With r2SCAN, we obtain for Cs₃Bi₂I₆Cl₃ [P3̄m1, no. 164] an average volume per atom of 43.5 A^3/atom.

With PBE, we obtain for scheelite-type CaMoO₄ [I4₁/a, no. 88] a c-axis length of 11.583 Å. As measured, CaMoO4 (I41/a) has a = 5.227, c = 11.434 Å (scheelite, 303 K, X-ray powder diffraction).

Calculations on LiYF4 [I41/a] with r2SCAN+D3 yield an average volume per atom of 11.8 A^3/atom. As measured, LiYF4 (I41/a) has a volume of 11.93 Å³/atom (diffraction).

Calculations on Cr₂AlC MAX phase [P6₃/mmc, no. 194] with revPBE yield an elastic stiffness constant C33 of 344 GPa, an elastic stiffness constant C44 of 123 GPa and an elastic stiffness constant C66 of 134 GPa.

With PBEsol+U, we obtain for ilmenite NiTiO₃ [R3̄, no. 148] (remark: on the crystal relaxed again in that) an electronic contribution to the dielectric constant of 5.86.

Calculations on wurtzite CdS [P63mc] with HSE06 yield a formation enthalpy of -0.77 eV per atom. Experiment gives it a formation enthalpy of -34.5 kcal/mol (α, wurtzite, 298 K).

With PET-MAD (a learned potential that was trained on r2SCAN), at its own relaxed structure and not DFT's, we obtain for chrysoberyl (BeAl₂O₄) an average volume per atom of 8.1 A^3/atom. Experimentally, it has a volume of 8.14 Å³/atom (diffraction).

Calculations on melilite-type Ca₂MgSi₂O₇ with AM05 yield a calculated band gap Eg of 4.62 eV. Experiment gives it an optical gap of 7.0 eV (roughly, between 10 K and room temperature, from the excitation spectra of Eu²⁺).

Calculations on Ga₄SnS₇ [Pc, no. 7] with revPBE+D3 (remark: D3 may have made this false) yield a unit cell dimension a of 7.251 Å, a unit cell dimension b of 6.287 Å, a c-axis length of 12.327 Å and a beta of 106.13 degrees. Experiment gives it a = 7.269, b = 6.361, c = 12.408 Å (293 K, X-ray diffraction, on the paper's own axes).

Calculations on rock-salt CsF [Fm-3m] with r2SCAN yield a formation enthalpy of -2.86 eV per atom. Experiment gives it a formation enthalpy of -131.7 kcal/mol (from solid metal and gaseous halogen).

Calculations on ThSi2-type BaGe₂ with PBEsol yield an average volume per atom of 27.1 A^3/atom. When it is measured, the volume is 27.93 Å³/atom (diffraction).

With LDA, we obtain for skutterudite EuOs₄Sb₁₂ a longitudinal acoustic velocity (vL) of 4.30 km/s, a transverse sound velocity of 2.28 km/s and a Debye temperature (ΘD) of 263 K. Measurements on EuOs4Sb12 (Im-3) find a Debye temperature of 304 K (filled skutterudite, single crystal, calorimetric, with separate Einstein mode).

With AM05, we obtain for LaRu4P12 [Im-3] an elastic stiffness constant C33 of 319 GPa, an elastic stiffness constant C44 of 108 GPa and an elastic stiffness constant C66 of 108 GPa.

With PBE, we obtain for zinc-blende CdSe [F-43m] an elastic stiffness constant C33 of 56.4 GPa, an elastic stiffness constant C44 of 21.7 GPa and an elastic stiffness constant C66 of 21.7 GPa.

Calculations on hexagonal InGaO₃ with PBEsol yield a unit cell dimension a of 3.328 Å and a c-axis length of 12.059 Å. In the lab, InGaO3 (P63/mmc) shows a = 3.31, c = 12.039 Å (database record of J. Inorg. Nucl. Chem. 30).

With PBEsol, Reuss's bound at 300 K, on the crystal relaxed again in that, we obtain for c-BP a bulk elastic modulus of 165 GPa. In experiments on BP (F-43m), the bulk modulus is 173 GPa (zinc blende, elastic measurements).

With PBE+D3, we obtain for hexagonal CrH [P63/mmc] a rigidity modulus μ of the isotropic aggregate of 174 GPa, an E_iso of 429 GPa, a ν_iso of 0.232, an elastic stiffness constant C11 of 469 GPa, an elastic stiffness constant C12 of 177 GPa and an elastic stiffness constant C13 of 151 GPa.

Calculations on chalcopyrite LiGaTe₂ [I4̄2d, no. 122] with rev-vdW-DF2 yield a formation enthalpy of -0.60 eV per atom.

Calculations on hambergite (Be₂(BO₃)(OH)) with r2SCAN+D4 yield a formation enthalpy of -2.57 eV per atom.

With vdW-DF2, we obtain for MgCu2-type NdPt₂ a formation enthalpy of -1.07 eV per atom. Experimentally, it has a formation enthalpy of -293.8 kJ/mol (powder, direct synthesis calorimetry).

With AM05, we obtain for Ti₃GeC₂ [P6₃/mmc, no. 194] an average volume per atom of 12.0 A^3/atom.

Calculations on rock-salt SrSe with revPBE+D3 yield a bulk elastic modulus of 44 GPa. Experimentally, it has a bulk modulus of 45 GPa (powder, high-pressure X-ray diffraction).

Calculations on LiN₃ [C2/m, no. 12] with PBEsol yield an average volume per atom of 10.6 A^3/atom.

With optB86b-vdW, we obtain for vacancy-ordered double perovskite Cs₂SnI₆ a formation enthalpy of -0.96 eV per atom.